First-principles data

When the (100) surface of orthorhombic PbCl₂ (11.3 Å slab) is calculated with DFT-PBEsol, the E_vac − E_CBM is 2.92 eV. When the (112̄0) surface of WZ GaAs (6.0 Å slab) is calculated with DFT-PBEsol, the E_vac − E_CBM is 4.53 eV. In the lab, GaAs (F-43m) shows an electron affinity of 4.07 eV (300 K). We ran optB88-vdW on the (100) surface of stishovite (SiO₂) (10.6 Å slab) and found that its E_vac − E_CBM is 4.42 eV. Experiment gives SiO2 (amorphous) an electron affinity of 0.9 eV (300 K, approximate). We ran revPBE on the (001) surface of rock salt MgSe (10.9 Å slab) and found that its E_vac − E_CBM is 3.23 eV. We ran DFT-PBE on the (100) surface of ScAlPAs (Pmn2₁) (8.2 Å slab) (remark: doubtful: the cells may differ in a second way, such as a distortion that only some of them made, so their differences needn't come from the stated change) and found that its E_vac − E_CBM is 3.88 eV. When a two-dimensional crystal of PbGeO₂ (Pc) (number of layers: 1) is calculated with DFT (LDA), the E_vac − E_CBM is 2.55 eV. When the (10-10) surface of wurtzite GaP (P63mc) (10.0 Å film) is calculated with HSE06@PBE, the E_vac − E_CBM is 3.55 eV. Experiment gives GaP (F-43m) an electron affinity of 4 eV (300 K). When a sheet of Sn4Se5S3 is calculated with RPBE+D3 (remark: doubtful), the E_vac − E_CBM is 5.24 eV. When the (010) surface of YScN₂ (C2/m) (6.7 Å slab) is calculated with DFT-PBE, the E_vac − E_CBM is 2.07 eV. We ran DFT-PBEsol on a sheet of InGaS2 and found that its E_vac − E_CBM is 4.30 eV. When the (100) surface of Al6P3As2Sb (C2) (6.0 Å film) is calculated with LAK, the E_vac − E_CBM is 5.05 eV. When the (101̄0) surface of GaN (11.0 Å slab) is calculated with PBEsol+D3(BJ), the E_vac − E_CBM is 4.07 eV. Experimentally, it has an electron affinity of 4.06 eV ((10-10) face, scanning tunnelling spectroscopy in vacuum).